Simulation summary

Compound, Symmetry, System, Theory, Remark, Result, observed
orthorhombic NiCoTi2Si2, Pmn21, "(100) facet, 7.3 Å film", GGA-PBEsol, -, density of states within about 0.2 eV of the Fermi level 1.097 states/eV per atom, -
VW2Si6, Fmmm, -, RPBE, -, density of states within about 0.2 eV of the Fermi level 0.322 states/eV per atom, -
orthorhombic Ta2HfC3, Immm, "(001) facet, 14.4 Å film", GGA-PBEsol, -, density of states within about 0.2 eV of the Fermi level 0.293 states/eV per atom, -
monoclinic Mo2WTa2, C2/m, "(100) facet, 6.5 Å film", GGA-PBE, -, density of states within about 0.2 eV of the Fermi level 1.234 states/eV per atom, -
rhombohedral Sn2IrCuIn2, R-3m, "(11-20) facet, 4.5 Å film", LDA, doubtful, density of states within about 0.2 eV of the Fermi level 0.392 states/eV per atom, -
rhombohedral Sn2Li5, R-3m, "(0001) facet, 19.8 Å film", r²SCAN, -, density of states within about 0.2 eV of the Fermi level 0.336 states/eV per atom, -
orthorhombic SnCa, Cmcm, "(010) facet, 22.6 Å film", GGA-PBEsol, -, density of states within about 0.2 eV of the Fermi level 0.465 states/eV per atom, -
orthorhombic VTiO4, Cmmm, -, GGA-PBE, -, density of states within about 0.2 eV of the Fermi level 0.484 states/eV per atom; spin polarisation near the Fermi level 99.64 %; largest spin moment on one atom 0.771 μB, -
WMo3SeTe7, Pm, "sheet, 1 layer", PBE+D3(BJ), -, density of states within about 0.2 eV of the Fermi level 0.291 states/eV per atom, -
rock salt BiY, Fm-3m, -, WC, -, density of states within about 0.2 eV of the Fermi level 0.151 states/eV per atom; mean Fermi velocity 7.627 10⁵ m/s, -
Hf3CN2, P6322, "(10-10) surface, 14.2 Å film", GGA-PBE, -, density of states within about 0.2 eV of the Fermi level 0.415 states/eV per atom, -
GaAl3As4, P-3m1, -, GGA-PBE, -, density of states within about 0.2 eV of the Fermi level 0.284 states/eV per atom, -
LiPt2Sn, P63/mmc, "(10-10) surface, 3.9 Å film", r2SCAN+SOC, doubtful, density of states within about 0.2 eV of the Fermi level 0.631 states/eV per atom, -
orthorhombic Cu2MoTi, Pmn21, "(010) facet, 9.6 Å film", vdW-DF, -, density of states within about 0.2 eV of the Fermi level 0.911 states/eV per atom, -
monoclinic ScBN2, C2/m, "(100) facet, 10.1 Å film", GGA-PBE, -, density of states within about 0.2 eV of the Fermi level 0.152 states/eV per atom, -
fcc Ni, -, -, GGA-PBEsol, -, density of states within about 0.2 eV of the Fermi level 1.708 states/eV per atom; mean Fermi velocity 2.819 10⁵ m/s; spin polarisation near the Fermi level -79.49 %; largest spin moment on one atom 0.704 μB, "ordered moment 0.6 μB (for Ni, reduced to saturation at 0 K)"
hexagonal AgCo, P-6m2, "(11-20) facet, 5.4 Å film", GGA-PBE, doubtful, density of states within about 0.2 eV of the Fermi level 1.283 states/eV per atom, -
WMoN, P2/m, "(110) surface, 9.9 Å film", RPBE, -, density of states within about 0.2 eV of the Fermi level 0.593 states/eV per atom, -
FeB, -, "slab cut parallel to the (001) plane, about 7 Å thick, with Ga for the outermost B", GGA-PBE, -, density of states within about 0.2 eV of the Fermi level 0.693 states/eV per atom; spin polarisation near the Fermi level -30.03 %; largest spin moment on one atom 1.785 μB, -
Fe, -, "slab cut parallel to the (0001) plane, about 10 Å thick, with Ni for the outermost Fe", r²SCAN, -, density of states within about 0.2 eV of the Fermi level 0.645 states/eV per atom; spin polarisation near the Fermi level -58.55 %; largest spin moment on one atom 2.728 μB, -
rhombohedral Sm, R-3m, -, GGA-PBE, -, density of states within about 0.2 eV of the Fermi level 6.944 states/eV per atom; mean Fermi velocity 0.641 10⁵ m/s; spin polarisation near the Fermi level 82.77 %; largest spin moment on one atom 5.703 μB, "ordered moment 0.1 μB (rhombohedral, for Sm)"
Hf3Zr2TiN6, C2/m, "(100) surface, 4.7 Å film", r²SCAN, -, density of states within about 0.2 eV of the Fermi level 0.601 states/eV per atom, -
orthorhombic Ru4Nb3Ta, Cmmm, "(010) facet, 12.0 Å film", RPBE, -, density of states within about 0.2 eV of the Fermi level 0.897 states/eV per atom, -
monoclinic MoTiS4, Cm, "2D sheet, 2 layers", PBE+D3(BJ), -, density of states within about 0.2 eV of the Fermi level 0.542 states/eV per atom, -